Computed values

- Ti2SSe3 (P3m1), neutral S vacancy, 24-atom cell, from the pure elements: LDA formation energy E_f 3.39 eV
- F3In (R-3c), (11-20) face, 10.8 Å thick layer: GGA-PBEsol IP 9.62 eV
- Al3AsB2P4 (R3m), neutral phosphorus vacancy (V_P) (site 3 of 4), vs. pure elements, 40 atoms/cell: AM05 (remark: doubtful: it includes the strain energy of another functional's geometry) formation energy E_f 3.27 eV
- O8Si3Zr (Fmm2): r²SCAN theoretical energy gap 5.40 eV
- Sr2TlAsI2 (P-6m2), neutral As vacancy, under +0.75% of biaxial strain in the (0001) plane (on the ordered crystal's own axes), 24-atom cell: GGA-PBEsol largest on-site spin moment 0.017 μ_B
- ZrSnGeSiO8 (P-1): MACE-MPA-0 (machine-learned potential) volume per atom 10.8 Å³ per atom
- SSe3W2 (P2_1/m): HSE06@PBE theoretical min. direct gap 1.611 eV
- ZnSiO3 (C2/m), neutral Zn vacancy, 30-atom cell: AM05 net magnetic moment of the simulation cell (spin only) 2 μ_B, largest on-site spin moment 0.275 μ_B
- Cd2MgTe3 (Imm2), (010) face, 20.6 Å thick layer: r2SCAN+rVV10 (remark: doubtful: it includes the strain energy of another functional's geometry) surface energy γ 0.37 J/m²
- 1T-Te2Ti, two-dimensional crystal, 5L: PBE+D3(BJ) cleavage energy Ecl 0.69 J/m²
- Nb5Se4 (I4/m), neutral Nb vacancy (7-fold site), 27-atom cell, Se-rich: MACE-MPA-0 (machine-learned potential) formation energy E_f -0.32 eV
- CSZr2 MAX phase, neutral sulfur vacancy (V_S), vs. pure elements, 32 atoms/cell: GGA-PBEsol formation energy E_f 4.33 eV
- Br3CsI3RbSn (C2): PET-OMAD-S (machine-learned potential) heat of formation -1.20 eV atom⁻¹
- wurtzite MgTe (P6_3mc): r2SCAN+D3(BJ) (remark: doubtful: it includes the strain energy of another functional's geometry) heat of formation -1.03 eV atom⁻¹; vs observed: formation enthalpy = -208 kJ/mol (powder, tabulated experimental enthalpy)
- Fe2PdPt (I4/mmm), (100) face, 5.7 Å thick layer: GGA-PBEsol surface energy γ 2.33 J/m²
- Cu2P2Zr (P-3m1), (0001) face, 18.2 Å thick layer: GGA-PBEsol mean nearest-neighbour (NN) spacing 2.328 Å, slab thickness between the outermost nuclei 15.86 Å, shortest interatomic contact 2.190 Å